Simulation summary

| Formula | Space group | Case | Method | Result | experiment |
|---|---|---|---|---|---|
| RuCuAl | F-43m | - | DFT (PBE) | lattice constant a 5.681 Å | - |
| ZnO | I4/mmm | Fe_Zn, 12.5% Fe-doped, under -0.8% (001) epitaxial strain | DFT (PBEsol) | lattice constant a 2.998 Å; c-axis length 4.338 Å; average bond length at the dopant site (6 nearest neighbors) 2.133 Å; volume change per atom 0.521 % | - |
| HfMoN2 | P-6 | Zr substituting for Hf (3-fold site), 11.1% Zr | r2SCAN meta-GGA | lattice constant a 5.239 Å; c-axis length 5.816 Å; average bond length at the dopant site (3 nearest neighbors) 2.117 Å; volume change per atom 0.152 % | - |
| BiSi2NbO8 | I-4m2 | - | r2SCAN meta-GGA | lattice constant a 6.812 Å; c-axis length 5.981 Å; mass per unit volume 5.816 g/cm3; average distance from each atom to its closest neighbor 1.733 Å; shortest interatomic contact 1.625 Å | - |
| RuLaBa2O6 | R-3 | Ca_La, on 1 of 4 sublattice sites | DFT (PBE) | lattice constant a 6.084 Å; c-axis length 14.78 Å; average bond length at the dopant site (6 nearest neighbors) 2.320 Å; volume change per atom -1.585 % | - |
| AlBSb2 | P-4m2 | - | DFT (PBEsol) | lattice constant a 3.982 Å; c-axis length 5.886 Å | - |
| SnZrS4 | - | 2D sheet | DFT (PBE) | lattice constant a 3.675 Å; lattice parameter b 6.467 Å; thickness d from the bottommost to the topmost atom 2.929 Å | - |
| Co | Fd-3m | Rh_Co (16-fold site), on 1 of 24 sublattice sites | DFT (PBEsol) | lattice constant a 6.422 Å; average bond length at the dopant site (16 nearest neighbors) 2.714 Å; volume change per atom 0.878 % | - |
| ordered Ge0.875Sn0.125 | P3m1 | P_Ge (site 6 of 7), on 1 of 28 sublattice sites | DFT-LDA | lattice constant a 4.058 Å; c-axis length 13.22 Å; average bond length at the dopant site (4 nearest neighbors) 2.433 Å; volume change per atom -0.293 % | - |
| PtBaSb | P-6m2 | In_Sb, on 1 of 8 sublattice sites | r2SCAN meta-GGA | lattice constant a 4.581 Å; c-axis length 4.929 Å; average bond length at the dopant site (3 nearest neighbors) 2.660 Å; volume change per atom 0.080 % | - |
| SnZrBa2O6 | P4/mmm | In_Sn, on 1 of 4 sublattice sites | DFT (PBEsol) | lattice constant a 4.187 Å; c-axis length 8.321 Å; average bond length at the dopant site (6 nearest neighbors) 2.147 Å; volume change per atom 1.136 % | - |
| ordered NiGe0.5Si0.5 | Pmc21 | - | DFT (PBE) | lattice constant a 3.450 Å; lattice parameter b 5.732 Å; c-axis length 5.249 Å; mass per unit volume 6.978 g/cm3; average distance from each atom to its closest neighbor 2.317 Å; shortest interatomic contact 2.289 Å | - |
| InMo3Se3 | P63/m | - | DFT-LDA | lattice constant a 8.602 Å; c-axis length 4.451 Å | a = 8.88, c = 4.49 Å |
| In2CTe | R3m | - | DFT (PBEsol) | lattice constant a 3.947 Å; c-axis length 21.68 Å | - |
| Nb3NaK2O9 | P3m1 | - | DFT (PBE) | lattice constant a 5.699 Å; c-axis length 7.022 Å | - |
| MoW2S5Se | - | Br_S (site 4 of 5) in a sheet, on 1 of 15 sublattice sites | DFT (PBE) | lattice constant a 3.222 Å; lattice parameter b 16.70 Å; thickness d from the bottommost to the topmost atom 3.508 Å; average bond length at the dopant site (3 nearest neighbors) 2.699 Å; change in the in-plane area per atom 0.720 % | - |
| GaAlB2N4 | P3m1 | - | DFT (PBE) | lattice constant a 2.886 Å; c-axis length 9.505 Å | - |
| Sb2Se2Te | R-3m | P_Te, on 1 of 7 sublattice sites | PBE+D3(BJ) | lattice constant a 4.070 Å; c-axis length 28.50 Å; average bond length at the dopant site (6 nearest neighbors) 2.877 Å; volume change per atom -2.219 % | - |
| ordered GaP0.2As0.8 | R3m | - | DFT (PBEsol) | lattice constant a 3.972 Å; c-axis length 48.65 Å; mass per unit volume 5.092 g/cm3; average distance from each atom to its closest neighbor 2.420 Å; shortest interatomic contact 2.358 Å | - |
| Cd3Hg2Te5 | R3m | Ga substituting for Cd (site 3 of 3), 11.1% Ga | DFT (PBE) | lattice constant a 4.710 Å; c-axis length 56.91 Å; average bond length at the dopant site (4 nearest neighbors) 2.773 Å; volume change per atom -0.249 % | - |
| ScPO4 | I-4 | - | DFT (PBE) | lattice constant a 5.722 Å; c-axis length 8.094 Å; mass per unit volume 1.754 g/cm3; average distance from each atom to its closest neighbor 1.614 Å; shortest interatomic contact 1.544 Å | ScPO4 (tetragonal, I41/amd): density 3.7 g/cm³ |
| Cs3HF2 | Immm | - | r2SCAN meta-GGA | lattice constant a 4.310 Å; lattice parameter b 6.108 Å; c-axis length 12.99 Å; mass per unit volume 4.250 g/cm3; average distance from each atom to its closest neighbor 3.013 Å; shortest interatomic contact 2.994 Å | - |
| HfBaCCl | R3m | - | DFT (PBE) | lattice constant a 3.575 Å; c-axis length 22.70 Å; mass per unit volume 7.202 g/cm3; average distance from each atom to its closest neighbor 2.551 Å; shortest interatomic contact 2.227 Å | - |
| AlScO3 | R3c | Sn_Al, on 1 of 8 sublattice sites | DFT-LDA | lattice constant a 5.105 Å; c-axis length 13.12 Å; average bond length at the dopant site (6 nearest neighbors) 2.136 Å; volume change per atom 3.894 % | - |
| Hf2Al | I4/mcm | - | DFT (PBEsol) | lattice constant a 6.748 Å; c-axis length 5.205 Å; mass per unit volume 10.76 g/cm3; average distance from each atom to its closest neighbor 2.785 Å; average bond length from Al to its 10 closest atoms 2.822 Å | a = 6.785, c = 5.385 Å (CuAl2 type), density 10.283 g/cm³ (X-ray) |
| Zn2SrSb2 | P-3m1 | - | DFT (PBEsol) | lattice constant a 4.484 Å; c-axis length 7.600 Å; mass per unit volume 5.797 g/cm3; average distance from each atom to its closest neighbor 2.810 Å; average bond length from Sb to its 4 closest atoms 2.709 Å | a = 4.5, c = 7.716 Å (polycrystal, powder X-ray diffraction) |
| AlGaNP | P3m1 | - | DFT (PBE) | lattice constant a 3.519 Å; c-axis length 17.40 Å | - |
| In3Al2As4P | P1 | - | DFT (PBEsol) | lattice constant a 4.154 Å; lattice parameter b 7.182 Å; c-axis length 9.291 Å; mass per unit volume 4.782 g/cm3; average distance from each atom to its closest neighbor 2.501 Å; average bond length from P to its 4 closest atoms 2.456 Å | - |
| gamma-TeO2 | P212121 | - | DFT (PBE) | lattice constant a 4.476 Å; lattice parameter b 5.129 Å; c-axis length 8.821 Å; mass per unit volume 5.235 g/cm3; average distance from each atom to its closest neighbor 1.905 Å; shortest interatomic contact 1.886 Å | a = 4.351, b = 4.898, c = 8.576 Å (diffraction, on the paper's own axes); TeO2 (tetragonal, P41212): density 5.99 g/cm³ (298 K, X-ray density) |
| CuCo2 | I4/mmm | - | DFT (PBE) | lattice constant a 2.546 Å; c-axis length 10.46 Å | - |
| Bi3SbS2Te4 | Cm | - | r²SCAN+D3(BJ) | lattice constant a 20.27 Å; lattice parameter b 4.240 Å; c-axis length 7.343 Å; mass per unit volume 7.020 g/cm3; average distance from each atom to its closest neighbor 2.935 Å; conventional-cell β 97.43 ° | - |
| GaRhLi2 | F-43m | Ir_Rh, on 1 of 8 sublattice sites | r2SCAN meta-GGA | lattice constant a 5.938 Å; average bond length at the dopant site (8 nearest neighbors) 2.575 Å; volume change per atom 0.044 % | - |